formula, space group, case, experimental value, method, result
Ba2 N5 W2, C2/m, (111) facet, -, r²SCAN+rVV10, ionization potential (semilocal DFT) 2.67 eV; semilocal EA 2.50 eV
B3 Rh7, P6_3mc, interstitial sulfur atom, -, DFT (r2SCAN), difference in total cell magnetic moment (with minus without one interstitial S atom) 0.00 μ_B
Fe1 Ga3, P4_2/mnm, interstitial hydrogen atom, -, DFT (r2SCAN), binding energy of an extra hydrogen atom to the host lattice -0.44 eV; excess volume of the cell with one added H atom over the pristine cell 5.1 Å^3; difference in total cell magnetic moment (with minus without one interstitial H atom) 1 μ_B
Cs1 Cu1 Se1, Pmma, -, -, an optimally tuned hybrid (PBE-based), tuned fraction of short-range exact exchange 36.8 %; quadratic spread of the Wannier function used to tune the functional 2.95 Å²
Gd1 In5 Pt2 Sn2, I4/mmm, -, -, DFT (r2SCAN), lowest antisite pair formation energy -0.10 eV
Pd4 Sr7, C2/m, -, -, DFT (r2SCAN), theoretical density 4.85 g/cm3; energy above the lowest-energy combination of other phases 54 meV/atom; energy of cohesion 3.08 eV/atom; electronic density of states at the Fermi level N(EF) 0.30 per eV per atom
Bi1 Pt1 Sb1, P2_13, (100) facet, -, DFT-PBEsol, surface energy σ 0.76 J m⁻²
Ca1 Cu6 O8, Fm-3m, neutral oxygen vacancy, -, DFT (r2SCAN), vacancy-induced change in total magnetic moment -3.39 μ_B
F3 Mn1, R-3c, -, F3 Mn1 (C2/c): volume = 12.55 Å³/atom (diffraction), DFT (r2SCAN), average volume per atom 13.5 Å^3/atom
Cd1 Na1 S3 Sb1, C2/c, "neutral cadmium vacancy, Cd-rich", -, DFT (r2SCAN), ΔEf 2.80 eV
Pa1 Tc2 Ti1, Fm-3m, -, -, DFT (r2SCAN), modulus of rigidity 52 GPa; elastic modulus 141 GPa
RhPd2, P-3m1, -, -, DFT (r2SCAN), theoretical density 11.90 g/cm3; energy above the lowest-energy combination of other phases 57 meV/atom; energy of cohesion 4.49 eV/atom; electronic density of states at the Fermi level N(EF) 1.18 per eV per atom
Ba7 Ca1 O16, Cm, (100) facet, -, DFT (r2SCAN), surface energy σ 0.35 J m⁻²
Fe1 Mn2, I4/mmm, (001) facet, -, DFT (r2SCAN), vacuum work function 3.78 eV
Ag2 Ba1 Ge1 S4, I222, -, -, DFT (r2SCAN), formation energy per atom -0.93 eV/atom
Ga3 Ni2 Sr3, Cmcm, -, -, DFT (r2SCAN), theoretical band gap 0.00 eV
Ca1 In4 Ni1, Cmcm, -, -, DFT (r2SCAN), net magnetic moment μ 0.00 μB per atom
Au1 Li12 Pa3 Se16, C2, -, -, hybrid DFT (HSE06), theoretical band gap 1.12 eV
Cu5Si2, C2/m, (112) surface, -, DFT (r2SCAN), vacuum work function 4.84 eV
Ti3GeC2, P63/mmc, (10-10) surface, -, the study of adsorption in HSE06+D4 (starting from r²SCAN's structures), O adsorption energy (HSE06+D4) -0.86 eV
Ge1 Si2 Sn1, I-42d, -, -, DFT (r2SCAN), modulus of rigidity 51 GPa; elastic modulus 125 GPa
Hf1 N2 Zr3, P-3m1, (10-12) facet, -, DFT (r2SCAN), surface energy σ 2.10 J m⁻²
Cd23 Mg8 Se32 Sn1, P-42m, -, -, HSEsol, average volume per atom 27.6 Å^3/atom
Hf3 Sc1 Zr2, P-62m, -, -, DFT (r2SCAN), bulk modulus B 96 GPa